At the r2SCAN+D4 level, IO2F in Pca21, orthorhombic shows a ρ_calc of 4.56 g/cc and a ΔE vs. competing phases of 52 meV atom⁻¹.
According to r2SCAN+rVV10, K2Nd3Te2Se2S in R3m, rhombohedral has a bulk modulus K of 42 GPa.
At the r2SCAN level, AlNbO3 in P-1 shows an E_f of -2.80 eV per atom.
According to ensemble Monte Carlo (on r2SCAN's valleys corrected by HSE06), NiAs-type MgS in P63/mmc, hexagonal (bands: hse06, direction: fastest, kelvin: 600, field: 100, length: 50) (remark: with couplings borrowed from higher states) has a longitudinal electron mobility (∥ E, Monte Carlo, 600 K) of 35 cm²/Vs.
According to r2SCAN, Cu3Si in P63/mmc, hexagonal has a ρ_calc of 7.80 g/cc, a ΔE vs. competing phases of 24 meV atom⁻¹, an atomisation energy per atom of 4.14 eV per atom and a DOS at the Fermi level of 0.25 per eV per atom.
At the r2SCAN level, Sc2Mo2C3 in C2/m, monoclinic (spin-orbit: if heavy) shows a logarithmic moment ω_log of the Eliashberg spectral function at the r2SCAN level, after any spin-orbit correction of 33.3 meV and a λ⟨ω²⟩ (r2SCAN, with any SOC correction) of 623 meV².
According to anisotropic Eliashberg theory in r2SCAN, ZrTi6N7 in R-3, rhombohedral (spin-orbit: if heavy) has a r2SCAN superconducting critical temperature from the anisotropic Eliashberg equations with any spin–orbit coupling (SOC) correction applied of 5.1 K.
According to r2SCAN, Rb2Mo3O9(TeO3) in P31c, trigonal has an E_f of -2.02 eV per atom.
According to r2SCAN, Ho3Mn2Ni7 in R-3m has an E_f of -0.40 eV per atom.
At the r2SCAN level, Ti2GeN in P63/mmc shows a net spin moment of 0.00 μB/atom.
At the r2SCAN level, the (112) face of CoNiSi4 in I41/amd, tetragonal (treated as non-magnetic) shows an E_surf of 1.51 J m⁻².
According to HSE06, Ga2Te5 in Cmc21, orthorhombic has a theoretical smallest valence-to-conduction band separation at the same k-point of 1.34 eV. Measurements on Ga2Te5 (I4/m) find a smallest direct gap of 1.36 eV (film, optical absorption corrected for scattering).